KHS (space group P21/m) by r²SCAN (remark: doubtful) -> lattice constant a 4.353 Å; vs expt.: a = 4.306, b = 4.91, c = 6.538 Å (4 K, neutron powder diffraction, on the paper's own axes)
Ga$_{2}$AlNAs$_{2}$ (space group Cm, monoclinic) by r²SCAN -> lattice constant a 6.519 Å, lattice constant b 3.748 Å, lattice constant c 9.262 Å, density 4.848 g/cm³, mean distance to the nearest neighbour 2.202 Å, mean distance from Al to its 4 nearest neighbours 2.383 Å
Ag$_{2}$CdSiS$_{4}$ (space group Pmn2$_{1}$, orthorhombic), under biaxial strain of -0.8% in the (010) plane by HSE06 -> lattice constant a 7.634 Å, lattice constant b 7.142 Å, lattice constant c 6.559 Å, density 4.500 g/cm³, mean distance to the nearest neighbour 2.282 Å, shortest distance from Ag to its first shell of neighbours 2.542 Å; vs expt.: Ag2CdSiS4 (Pmn21): a = 7.957 Å (single crystal, 294 K, single-crystal X-ray diffraction, on the paper's own axes)
RbLiSe (rubidium lithium selenide) (space group P$\bar{6}$m2, hexagonal) by PBEsol -> lattice constant a 4.385 Å, lattice constant c 4.967 Å, density 3.441 g/cm³, mean distance to the nearest neighbour 2.870 Å
CdSnO3 (space group R3c) by r²SCAN -> lattice constant a 5.531 Å, lattice constant c 14.03 Å, density 7.481 g/cm³, mean distance to the nearest neighbour 2.081 Å; vs expt.: CdSnO3 (perovskite type, Pnma): density 7.615 g/cm³ (X-ray cell volume)
TaNi6Sn (space group P4/mmm), -1% biaxial strain in the (110) plane by r²SCAN -> lattice constant a 3.662 Å, lattice constant c 7.240 Å, density 11.15 g/cm³, mean distance to the nearest neighbour 2.540 Å, shortest distance from Sn to its first shell of neighbours 2.566 Å, longest distance from Sn to its first shell of neighbours 2.618 Å
Hf$_{2}$O (hafnium oxide) (space group Pnnm, orthorhombic) by r²SCAN (remark: doubtful: two programs disagree under PBEsol) -> lattice constant a 5.075 Å, lattice constant b 5.706 Å
1T-HfS$_{2}$, uniaxially strained by -3% along [11$\bar{2}$0] by r²SCAN+D3(BJ) -> lattice constant a 3.608 Å, lattice constant c 5.893 Å, density 6.177 g/cm³, mean distance to the nearest neighbour 2.516 Å, shortest distance from S to its first shell of neighbours 2.516 Å, longest distance from S to its first shell of neighbours 2.541 Å; vs expt.: unstrained HfS2 (1T layered, P-3m1): a = 3.63, c = 5.86 Å; unstrained HfS2 (hexagonal, P-3m1): density 6.03 g/cm³ (theoretical density)
ordered In$_{0.5}$Ga$_{0.5}$P (space group Cmmm, orthorhombic), pressurized to 6 GPa by r²SCAN -> lattice constant a 9.300 Å, lattice constant b 9.820 Å, lattice constant c 3.936 Å, density 4.555 g/cm³, mean distance to the nearest neighbour 2.355 Å, shortest distance from In to its first shell of neighbours 2.450 Å
Ca$_{5}$VO$_{6}$ (calcium vanadium oxide) (space group C2/m, monoclinic) by HSE06 (remark: not the ground state) -> lattice constant a 5.771 Å, lattice constant b 9.995 Å, lattice constant c 5.762 Å, density 3.681 g/cm³, mean distance to the nearest neighbour 2.308 Å, β of the conventional cell 109.5 °
AgAuAl$_{2}$O$_{4}$ (silver gold aluminum oxide) (space group P$\bar{6}$m2, hexagonal), pressurized to 2.5 GPa by r²SCAN -> lattice constant a 2.875 Å, lattice constant c 12.21 Å, density 8.037 g/cm³, mean distance to the nearest neighbour 1.959 Å, shortest distance from Al to its first shell of neighbours 1.909 Å, longest distance from Al to its first shell of neighbours 1.913 Å
CsRb$_{2}$InBr$_{4}$ (cesium rubidium indium bromide) (space group P2/m, monoclinic), uniaxially strained by +2.4% along [010] by r²SCAN -> lattice constant a 8.444 Å, lattice constant b 5.039 Å, lattice constant c 8.482 Å, density 3.620 g/cm³, mean distance to the nearest neighbour 3.437 Å, shortest distance from Rb to its first shell of neighbours 3.396 Å
La$_{4}$Cu$_{3}$Ge (lanthanum copper germanide) (space group Pmm2, orthorhombic), under biaxial strain of +2.4% in the (001) plane by PBEsol -> lattice constant a 4.248 Å, lattice constant b 4.394 Å, lattice constant c 10.40 Å, density 7.002 g/cm³, mean distance to the nearest neighbour 2.769 Å, shortest distance from La to its first shell of neighbours 2.958 Å
VAu4 (space group Fmmm) by r²SCAN -> lattice constant a 4.027 Å, lattice constant b 4.030 Å, lattice constant c 20.51 Å, density 16.75 g/cm³, mean distance to the nearest neighbour 2.784 Å, mean distance from Au to its 12 nearest neighbours 2.889 Å
GeO$_{2}$ (space group Pna2$_{1}$, orthorhombic), uniaxially strained by +1% along [100] by r²SCAN -> lattice constant a 5.198 Å, lattice constant b 7.095 Å, lattice constant c 5.049 Å, density 3.732 g/cm³, mean transverse strain -0.181 %; vs expt.: unstrained GeO2 (amorphous): density 3.63 g/cm³ (290 K)
ordered Mg$_{0.8}$Zn$_{0.2}$O (space group I4/mmm, tetragonal), pressurized to 6 GPa by r²SCAN -> lattice constant a 2.948 Å, lattice constant c 20.84 Å, density 4.449 g/cm³, mean distance to the nearest neighbour 2.073 Å, shortest distance from Zn to its first shell of neighbours 2.084 Å, longest distance from Zn to its first shell of neighbours 2.115 Å
PtPdSi$_{4}$ (platinum palladium silicide) (space group P4/mmm, tetragonal) by r²SCAN -> lattice constant a 4.066 Å, lattice constant c 5.799 Å, density 7.167 g/cm³, mean distance to the nearest neighbour 2.494 Å, shortest distance from Si to its first shell of neighbours 2.493 Å, longest distance from Si to its first shell of neighbours 2.914 Å
La-Rh-Ga compound LaRh$_{3}$Ga$_{2}$ (space group P6/mmm, hexagonal) by r²SCAN -> lattice constant a 5.640 Å, lattice constant c 3.807 Å, density 9.294 g/cm³, mean distance to the nearest neighbour 2.630 Å
CuZnGaSe$_{3}$ (copper zinc gallium selenide) (space group Cm, monoclinic) by r²SCAN -> lattice constant a 13.15 Å, lattice constant b 3.973 Å, lattice constant c 5.628 Å, density 5.442 g/cm³, mean distance to the nearest neighbour 2.403 Å, β of the conventional cell 115.3 °
CsK$_{4}$CuO$_{2}$Se (space group P4/mmm, tetragonal), uniaxially strained by +1.5% along [001] by r²SCAN -> lattice constant a 5.283 Å, lattice constant c 9.453 Å, density 2.919 g/cm³, mean distance to the nearest neighbour 2.516 Å, shortest distance from Cs to its first shell of neighbours 2.941 Å, longest distance from Cs to its first shell of neighbours 2.941 Å
Rb$_{2}$H$_{2}$Te (space group C2/c, monoclinic), under biaxial strain of -0.8% in the (100) plane by r²SCAN -> lattice constant a 10.71 Å, lattice constant b 5.962 Å, lattice constant c 10.38 Å, density 3.185 g/cm³, mean distance to the nearest neighbour 2.438 Å, shortest distance from Rb to its first shell of neighbours 3.501 Å
Mn4BC (space group I422) by r²SCAN -> lattice constant a 4.939 Å, lattice constant c 4.130 Å, density 7.997 g/cm³, mean distance to the nearest neighbour 2.101 Å
In$_{5}$Al$_{2}$As$_{4}$Sb$_{3}$ (space group R3m, rhombohedral) by r²SCAN -> lattice constant a 4.372 Å, lattice constant c 75.16 Å, density 5.177 g/cm³, mean distance to the nearest neighbour 2.634 Å
MgGa$_{2}$SiN$_{4}$ (space group I$\bar{4}$2m, tetragonal) by r²SCAN -> lattice constant a 4.540 Å, lattice constant c 8.515 Å, density 4.690 g/cm³, mean distance to the nearest neighbour 1.842 Å, shortest distance from Si to its first shell of neighbours 1.752 Å, longest distance from Si to its first shell of neighbours 1.752 Å
Sb$_{2}$S$_{2}$Se (space group R$\bar{3}$m, rhombohedral), pressurized to 3 GPa by r²SCAN+D3(BJ) -> lattice constant a 3.883 Å, lattice constant c 27.07 Å, density 5.449 g/cm³, mean distance to the nearest neighbour 2.705 Å, shortest distance from Se to its first shell of neighbours 2.938 Å, longest distance from Se to its first shell of neighbours 2.938 Å
In3Te4 (space group R-3m), +1% biaxial strain in the (0001) plane by rVV10 -> lattice constant a 4.429 Å, lattice constant c 40.31 Å, density 6.218 g/cm³, mean distance to the nearest neighbour 3.021 Å, shortest distance from Te to its first shell of neighbours 2.953 Å, longest distance from Te to its first shell of neighbours 3.287 Å; vs expt.: unstrained In3Te4 (hR7, R-3m): a = 4.27, c = 40.9 Å
HfW$_{2}$O$_{8}$ (hafnium tungsten oxide) (space group P$\bar{3}$m1, trigonal), under biaxial strain of -0.8% in the (0001) plane by HSE06+D3 -> lattice constant a 5.797 Å, lattice constant c 6.283 Å, density 6.123 g/cm³, mean distance to the nearest neighbour 1.789 Å, shortest distance from W to its first shell of neighbours 1.721 Å, longest distance from W to its first shell of neighbours 1.791 Å
Ga$_{3}$Al$_{2}$N$_{2}$P$_{3}$ (space group R3m, rhombohedral) by r²SCAN -> lattice constant a 3.598 Å, lattice constant c 44.38 Å, density 3.845 g/cm³, mean distance to the nearest neighbour 2.108 Å
Zr3Ti6CN2 (space group C2/m), +0.8% biaxial strain in the (001) plane by r²SCAN -> lattice constant a 7.771 Å, lattice constant b 8.642 Å, lattice constant c 5.573 Å, density 5.346 g/cm³, mean distance to the nearest neighbour 2.132 Å, shortest distance from C to its first shell of neighbours 2.083 Å
Zn$_{2}$PBr (space group I$\bar{4}$2d, tetragonal), uniaxially strained by -0.5% along [001] by r²SCAN -> lattice constant a 5.719 Å, lattice constant c 11.45 Å, density 4.285 g/cm³, mean distance to the nearest neighbour 2.386 Å, shortest distance from P to its first shell of neighbours 2.273 Å, longest distance from P to its first shell of neighbours 2.273 Å
Ru-In compound RuIn$_{3}$ (space group P4$_{2}$/mnm, tetragonal), under biaxial strain of -1% in the (110) plane by r²SCAN -> lattice constant a 7.011 Å, lattice constant c 7.226 Å, density 8.332 g/cm³, mean distance to the nearest neighbour 2.660 Å, shortest distance from Ru to its first shell of neighbours 2.633 Å, longest distance from Ru to its first shell of neighbours 3.110 Å; vs expt.: unstrained RuIn3 (P42/mnm): a = 6.995, c = 7.236 Å (powder X-ray diffraction)
ordered In$_{0.5}$Al$_{0.5}$Cl$_{3}$ (space group C2, monoclinic) by HSE06+D3 -> lattice constant a 6.225 Å, lattice constant b 10.78 Å, lattice constant c 6.386 Å, density 2.901 g/cm³, mean distance to the nearest neighbour 2.353 Å, β of the conventional cell 108.7 °